Simulation summary

Experiment gives Ga2Au (Fm-3m) a = 6.055 Å (4.2 K). We ran PBE0 on fluorite-type Ga2Au and found that its a-axis lattice constant is 6.115 angstrom.
As measured, TiYO3 (Pnma) has a highest zone-centre phonon of 650 cm⁻¹ (single crystal, 80 K, polarized Raman scattering). When perovskite TiYO3 in Pnma is calculated with RPBE (remark: without LO-TO splitting), the ω_max(Γ) is 490 cm-1.